The (110) surface of TaC [F-43m] (17.0 Å film) was studied in r²SCAN, where its mean distance to the closest neighbouring atom equals 2.059 angstrom, its film thickness (nucleus to nucleus) equals 15.41 angstrom and its shortest interatomic distance d_min equals 2.009 angstrom.

CeAgCuGe2 [I-4m2] was studied in GGA-PBE (remark: doubtful), where its mean density of states in a window of roughly ±0.2 eV centred on EF equals 1.294 states/eV per atom.

Within GGA-PBEsol, Ga6AlIn5As3Sb9 [Cm] is found to have a calculated bandgap energy of 0.00 eV.

In the lab, Al0.5Ga1.5O3 (alloy, monoclinic beta, C2/m) shows a band gap of 5.15 eV (film, XPS energy loss onset). AlGa3O6 [R3] was studied in GGA-PBE, where its calculated width of the largest electronic gap close to EF equals 3.394 eV and its calculated gap between the highest occupied and lowest unoccupied levels equals 3.394 eV.

C substituting for Ge (site 4 of 4) in Ge2Si5 [Imm2] (1 in 8) was studied in DFT-LDA (remark: doubtful: it includes the strain energy of another functional's geometry), where its ΔE_sub equals 1.26 eV.

SnGeO4 [P2/c] was studied in r²SCAN, where its a-axis length equals 4.553 angstrom, its cell length b equals 5.516 angstrom and its lattice constant c equals 4.991 angstrom.

A neutral P-on-Al antisite (site 3 of 4) in In2Al4P3As3 [Cm] (36-atom cell, from the pure elements) was studied in r²SCAN, where its E_form equals 3.23 eV.

Within GGA-PBEsol, CeGa2Al2(100) [I4/mmm] (film 4.2 angstroms in thickness) is found to have a net magnetization of 0.21 Bohr magnetons per atom.

Within rVV10, a neutral S-on-Se antisite in Sn2SSe [Pmn21] (32-atom cell, from the pure elements) is found to have an E_form of -0.31 eV.

A neutral vacant O site (next to 1 W) in WMoO6 [P4cc] (relative to the pure elements, supercell of 32 atoms) was studied in PBE+rVV10L (remark: doubtful: it includes the strain energy of another functional's geometry), where its E_form equals 2.76 eV.

ThCu2(11-20) [P6/mmm] (film 10.8 angstroms in thickness) was studied in r2SCAN+SOC, where its mean density of states in a window of roughly ±0.2 eV centred on EF equals 0.815 states/eV per atom.

Within DFT-LDA, a 2D form of TiVS4 [P2/m] (1L nanosheet) (remark: doubtful: it includes the strain energy of another functional's geometry) is found to have a formation enthalpy of -1.17 eV atom⁻¹.

Within GGA-PBE, Li4Zn3CdAs4 [P-43m] is found to have an isotropic aggregate VP of 4.639 km s⁻¹, a S-wave velocity of the polycrystalline material of 2.789 km s⁻¹ and an elastic Debye temperature θD of 346.8 K.

Experiment gives CdSe (P63mc) a bulk modulus of 54 GPa (polycrystal, 298 K). zinc blende CdSe was studied in optB88-vdW, where its bulk modulus K equals 46 GPa.

Within r2SCAN+rVV10, a neutral vacant In site in wolframite InTaO4 (supercell size: 24 atoms) is found to have a total spin magnetic moment of the cell of 3 Bohr magnetons and a maximum local spin moment of 0.642 Bohr magnetons.

Within GGA-PBE, a neutral vacant Nb site in TiNb2Al9 [C2/m] (relative to the pure elements, supercell of 36 atoms) is found to have an E_form of 2.54 eV.

Within GGA-PBEsol, Zn substituting for Ge in TiVSiGe [Pm] (ε_biaxial = -0.8%, strain plane (010) in the ordered-cell basis, doping level 1/6) is found to have an a-axis length of 2.778 angstrom, a cell length b of 3.706 angstrom, a lattice constant c of 5.601 angstrom, a mean dopant–neighbour distance over the 12 closest atoms of 2.719 angstrom and a ΔV/V (per-atom volumes) of 0.184 %.

Sn3GeSi2(010) [Imm2] (8.6 Å film with H-terminated surfaces) was studied in GGA-PBE, where its calculated bandgap energy equals 0.18 eV.

Within GGA-PBEsol, B2NP(11-20) [R3m] (film 4.3 angstroms in thickness) is found to have a mean distance to the closest neighbouring atom of 1.609 angstrom, a film thickness (nucleus to nucleus) of 3.600 angstrom and a shortest interatomic distance d_min of 1.444 angstrom.

Within DFT-LDA, a 2D form of GeBi2Te4 [R-3m] (1L nanosheet) is found to have an ionization energy of 5.40 eV.

Within GGA-PBEsol, fluorite-type SrCl2(110) (film 17.1 angstroms in thickness) is found to have an ionization energy of 6.15 eV.

Within PBE+D3(BJ), Cl substituting for Se (site 2 of 2) in InGa3Se2S2 [P3m1] (1 in 8) is found to have an a-axis length of 3.752 angstrom, a lattice constant c of 15.85 angstrom, a mean dopant–neighbour distance over the 3 closest atoms of 2.594 angstrom and a ΔV/V (per-atom volumes) of -0.121 %.

A (111)-oriented film of Co (thickness ~8 Å, Ru replacing the outermost Co atoms) was studied in GGA-PBEsol, where its mean distance to the closest neighbouring atom equals 2.444 angstrom, its out-of-plane distance between the outermost atoms equals 6.158 angstrom and its nearest-neighbour distance from a substitution site to the rest of the slab equals 2.522 angstrom.

In the lab, NaNO2 (Imm2) shows a = 3.518, b = 5.382, c = 5.535 Å (120 K, on the paper's own axes). Within GGA-PBEsol, ferroelectric NaNO2 is found to have an a-axis length of 3.548 angstrom, a cell length b of 5.417 angstrom and a lattice constant c of 5.520 angstrom.

Within GGA-PBE, HfZrGeSiO8 [I-4] (remark: doubtful) is found to have a mh* (harmonic average over directions) of 1.552 m₀.

Within r²SCAN, a 2D form of InSbSe3 (remark: doubtful) is found to have an ionization energy of 6.08 eV.

Within GGA-PBEsol, ScPO4(100) [I-4] (film 14.3 angstroms in thickness) (remark: doubtful: it includes the strain energy of another functional's geometry) is found to have a surface energy of 0.88 J m-2.

The (100) surface of CoNiGeSi [P21] (4.5 Å film) was studied in DFT-LDA, where its work function Φ equals 4.76 eV.

Experiment gives the (110) surface of GaAs (F-43m) an electron affinity of 4.05 eV (single crystal, (110) face, cleaved surface). Within GGA-PBEsol, zinc blende GaAs(110) [F-43m] (film 14.1 angstroms in thickness) is found to have an electron affinity (EA) of 4.23 eV.

InGaSe2 [P6_3mc] was studied in r2SCAN+rVV10, where its mh* (harmonic average over directions) equals 0.216 m₀.

Within HSE06@PBE, MgHg2S3(11-20) [P3m1] (film 8.2 angstroms in thickness) is found to have a calculated direct band gap of 2.221 eV.

Within r2SCAN+rVV10, a neutral Cd vacancy (site 4 of 4) in Cd4MnS5 [Cm] (30-atom cell) (remark: doubtful: the moment doesn't fit the electron count, so bands are partly filled on this k-mesh) is found to have a total spin magnetic moment of the cell of 13.45 Bohr magnetons and a maximum local spin moment of 4.253 Bohr magnetons.